Calculated properties

When As2Mn2Zn (P-3m1) is measured, the volume is 19.13 Å³/atom (diffraction). r2SCAN+rVV10 gives As2Mn2Zn (Cm) a cell volume per atom of 19 Å³/atom.
Measurements on LaFeO3 (Pnma) find a volume of 12.11 Å³/atom (diffraction). r2SCAN+rVV10 gives lanthanum orthoferrite (LaFeO3) a cell volume per atom of 12 Å³/atom.
r2SCAN+rVV10 predicts that CoGeH2La (P-6m2) has a cell volume per atom of 13 Å³/atom.
r2SCAN meta-GGA predicts that C2LiO6Sc (R-3) has a cell volume per atom of 10 Å³/atom.
Experimentally, K2NiP2 (Cmcm) has a volume of 24.76 Å³/atom (diffraction). r2SCAN meta-GGA predicts that K2NiP2 (Cmcm) has a cell volume per atom of 23 Å³/atom.
r2SCAN+U predicts that KCr2O4 (P21/m) has a cell volume per atom of 13 Å³/atom.
r2SCAN meta-GGA predicts that AlHTe (R-3) has a cell volume per atom of 25 Å³/atom.
r2SCAN+rVV10 predicts that La2TeI2 (R-3m) has a cell volume per atom of 38 Å³/atom.
In experiments on HgWO4 (C2/c), the volume is 13.47 Å³/atom (295 K, diffraction). r2SCANh gives mercuric tungstate (HgWO4) (C2/c) a cell volume per atom of 14 Å³/atom.
r2SCAN meta-GGA predicts that AgF3Na4 (P63/mmc) has a cell volume per atom of 15 Å³/atom.
DFT (PBEsol) predicts that Li3S4ScZn (Pm) has a cell volume per atom of 18 Å³/atom.
r2SCAN+U predicts that Cd2MnO6U (R3) has a cell volume per atom of 14 Å³/atom.